| crystal | symmetry | case | theory | volume [Å3/atom] | experiment |
|---|---|---|---|---|---|
| Rb3MnFeSe4 | Cmm2 | - | DFT (r2SCAN) | 33.4 | - |
| Co2Ga2O5 | C2/m | - | r2SCAN+U | 10.3 | - |
| LiBa2InO4 | Fddd | - | DFT (PBE) | 17.8 | - |
| SrCrF4 | I4/mcm | - | r2SCAN+rVV10 | 14.4 | volume = 14.64 Å³/atom (diffraction) |
| CsVO2 | Pnma | - | PBE+U | 19.9 | - |
| Ta2VRh | Fm-3m | - | DFT (r2SCAN) | 15.6 | - |
| TmPdSn | P-62m | - | DFT (PBE) | 21.5 | - |
| Fe2CoB | Pna21 | - | DFT (PBE) | 9.7 | - |
| MgMn4Te5 | Cmcm | - | r2SCAN+rVV10 | 24.5 | - |
| K3Bi2 | C2/c | - | r2SCAN+rVV10 | 40.4 | - |
| AuAl2 | I4/mcm | - | DFT (r2SCAN) | 17.3 | AuAl2 (Fm-3m): volume = 18.00 Å³/atom (diffraction) |
| La2Al2Si3 | R-3m | - | DFT (r2SCAN) | 24.2 | - |
| GaMo4Te4Se4 | F-43m | - | DFT (PBE) | 24.0 | volume = 23.03 Å³/atom (diffraction) |
| Cs2CuGaCl6 | R3m | - | r2SCAN+rVV10 | 26.9 | - |
| Sr4Mn3O9 | P-6 | - | r2SCAN+U | 13.8 | - |
| NaBiHf2O6 | R3 | - | hybrid DFT (HSE06) | 13.5 | - |
| Cu5Ti2I13 | P1 | - | r2SCAN+rVV10 | 30.9 | - |
| CaMnSn | P4/nmm | - | DFT (r2SCAN) | 25.1 | volume = 25.13 Å³/atom (diffraction) |
| LaRu2Ge2 | I4/mmm | - | DFT (r2SCAN) | 18.8 | - |
| CsAlI4 | I41/a | - | r2SCAN+rVV10 | 47.0 | - |
| RbCrCl4 | P4/mmm | - | r2SCAN+U | 28.9 | - |
| Na2Au2Si | Fdd2 | - | DFT (r2SCAN) | 22.4 | - |
| B2P6S12 | P-1 | - | r2SCAN+D4 | 22.7 | - |
| Lu3Y2P4 | R-3m | - | r2SCAN+rVV10 | 23.1 | - |
| SmIrIn5 | P4/mmm | - | DFT (r2SCAN) | 23.2 | - |
| As4O4Cl12 | I-4 | - | r2SCAN+D4 | 23.0 | - |
| BaPt2Zn3 | P6/mmm | spin polarization neglected | DFT (r2SCAN) | 19.6 | - |
| CsCl-type EuTe | - | - | DFT (r2SCAN) | 32.0 | EuTe (Fm-3m): volume = 35.68 Å³/atom (diffraction) |
| CaU2O6 | C2/c | - | DFT (r2SCAN) | 13.0 | - |
| Co4P | P213 | - | DFT (r2SCAN) | 10.6 | - |
| Gd3CHSe2 | R3m | - | DFT (PBE) | 19.5 | - |
| BaCaCu3O5 | Cmmm | - | DFT (r2SCAN) | 13.3 | - |